Simulation summary

| Formula | Space group | Case | Theory | Remark | Result | experiment |
|---|---|---|---|---|---|---|
| rhombohedral S2W | - | sheet, thickness of 3 layers | r2SCAN+rVV10 | doubtful | ionization energy 5.19 eV | S2W (R3m): ionisation energy = 5.74 eV (film, 1 layer) |
| Al3Ga2Sb5 | Cm, monoclinic | (11-20) face, 8.7 Å thick | MS2 | - | ionization energy 4.95 eV | - |
| BaSi | Cmcm, orthorhombic | (100) face, 5.0 Å thick | PBE+D3 | - | calculated E_gap 0.00 eV | - |
| BiI6Sb | - | sheet | DFT (PBE) | - | ionization energy 6.34 eV | - |
| LiSbTe2 | P-42_1m, tetragonal | - | SevenNet-0 (machine-learned potential) | doubtful: it relaxed to a cell whose proportions differ from the given one's by over 8% | K0 22 GPa | - |
| CMo3P2 | R32, rhombohedral | C-site O, 1 out of 4 | DFT (PBEsol) | - | energy of substitution -1.15 eV | - |
| MoSSe | Pnma, orthorhombic | neutral Se on the S site, 24-site supercell, all Δμ = 0 relative to the elemental phases | r2SCAN+D3(BJ) | - | E_f 0.49 eV | - |
| wurtzite GaN | P6_3mc, hexagonal | neutral interstitial Cu atom, 36-atom host supercell, Ga-rich regime | DFT (PBEsol) | - | E_f 5.65 eV | - |
| IrPt | P4/mmm, tetragonal | - | DFT (PBEsol) | - | density of states N(E) averaged over approximately EF ± 0.4 eV 1.373 states/eV per atom | - |
| AsCd2I | P3m1, trigonal | sheet, 1 layer thick | PBE+D3(BJ)+SOC | - | calculated smallest valence-to-conduction band gap at the same k-point 0.234 eV | - |
| Al3AsP2 | Imm2, orthorhombic | - | PBE0@PBE | - | calculated E_gap 2.77 eV | - |
| HfSi4Ti | Amm2, orthorhombic | - | DFT (PBEsol) | - | volume 14.9 Å³ per atom | - |
| MoS4Se2W2 | P3m1, trigonal | neutral Se monovacancy (site 1 of 2), 36-site supercell, all Δμ = 0 relative to the elemental phases | r2SCAN+rVV10 | doubtful: it includes the strain energy of another functional's geometry | E_f 2.71 eV | - |
| 3C-CSi | - | neutral interstitial Li atom, 54 atoms/cell | DFT (r2SCAN) | - | calculated maximum gap around the Fermi energy 1.700 eV; calculated HOMO-LUMO gap 0.000 eV | undoped CSi (F-43m): band gap = 2.3 eV |
| HfO4Sn | P2_1/m, monoclinic | (001) face, 13.6 Å thick | DFT (PBE) | - | surface energy σ 1.16 J/m2 | - |
| NZr | - | (10-10) film, about 8 Å thick, with tantalum in place of the outermost zirconium | DFT (PBEsol) | - | E_vac − EF 3.85 eV | - |
| GeSiTi | Imm2, orthorhombic | Ge-site Al, 11.1% Al doping | DFT (r2SCAN) | - | density of states N(E) averaged over approximately EF ± 0.4 eV 0.487 states/eV per atom | - |
| Ga4S3Se | Cm, monoclinic | - | rev-vdW-DF2 | doubtful: it includes the strain energy of another functional's geometry | E_f -0.68 eV/atom | - |
| GeO | P4/nmm, tetragonal | neutral O monovacancy, 32-atom host supercell, Ge-rich regime | SevenNet-0 (machine-learned potential) | doubtful: it includes the strain energy of another functional's geometry | E_f 0.99 eV | - |
| In2N5Sc3 | C2/m, monoclinic | - | hybrid DFT (HSE06) | - | calculated maximum gap around the Fermi energy 2.791 eV; calculated HOMO-LUMO gap 2.791 eV | - |
| FeLi2NiO4 | I-4m2, tetragonal | neutral Ni monovacancy, 32-site supercell, all Δμ = 0 relative to the elemental phases | DFT (PBEsol) | doubtful | E_f 0.72 eV | - |
| trigonal Ge2Sr | - | (11-20) face, 8.2 Å thick | DFT (r2SCAN) | - | E_vac − EF 3.56 eV | - |
| MgO2Zn | R-3m, rhombohedral | (11-20) face, 6.0 Å thick | DFT (PBEsol) | - | electron affinity (EA) 3.85 eV | - |
| Au3CuSn4 | C2/m, monoclinic | (100) face, 10.8 Å thick | PBE+D3 | - | density of states N(E) averaged over approximately EF ± 0.2 eV 0.460 states/eV per atom | - |
| HfO8Si3 | C2, monoclinic | neutral Si monovacancy (site 2 of 2), 24-site supercell, all Δμ = 0 relative to the elemental phases | DFT (PBEsol) | doubtful | E_f 13.21 eV | - |
| AlLaO4Sr | I4mm, tetragonal | Al-site Hg, 1 out of 5 | DFT (r2SCAN) | - | energy of substitution 10.77 eV | - |
| Pb3C2Ge | P3m1 | B substituting for C (site 2 of 2), 25% B | DFT (PBEsol) | - | density of states N(E) averaged over approximately EF ± 0.4 eV 0.243 states/eV per atom | - |
| AlAs2Ga | Cm, monoclinic | (010) face, 6.0 Å thick | optB88-vdW | - | ionization energy 5.41 eV | - |
| zinc-blende ClCu | F-43m, cubic | (110) face, 9.6 Å thick | DFT (PBE) | - | average nearest-neighbor distance 2.292 Å; vertical distance between the film's topmost and bottommost nuclei 8.105 Å; shortest interatomic contact 2.256 Å | - |
| rock-salt NiO | - | - | DFT-LDA | - | density of states N(E) averaged over approximately EF ± 0.4 eV 0.953 states/eV per atom; maximum local spin moment 0.002 Bohr magnetons | ordered moment = 2 μB (for Ni, bulk) |
| AsGaNiPd | Pmn2_1, orthorhombic | (010) face, 16.9 Å thick | DFT (r2SCAN) | - | density of states N(E) averaged over approximately EF ± 0.2 eV 0.428 states/eV per atom | - |
| NbO4Ti | Cmmm, orthorhombic | (100) face, 13.2 Å thick | DFT-LDA | - | density of states N(E) averaged over approximately EF ± 0.2 eV 0.488 states/eV per atom | - |